In the lab, Tl2Hg3Te4 (C2/c) shows an optical gap of 0.9 eV (at an unstated temperature). With HISS, we obtain for Tl2Hg3Te4 (C2/c) (on the r2SCAN+rVV10 structure) a computed band gap of 1.6 eV.

In the lab, TiN (Fm-3m) shows a bulk modulus of 318 GPa (rock-salt). Calculations on rock salt titanium nitride with HSEsol yield a bulk modulus of 331 GPa.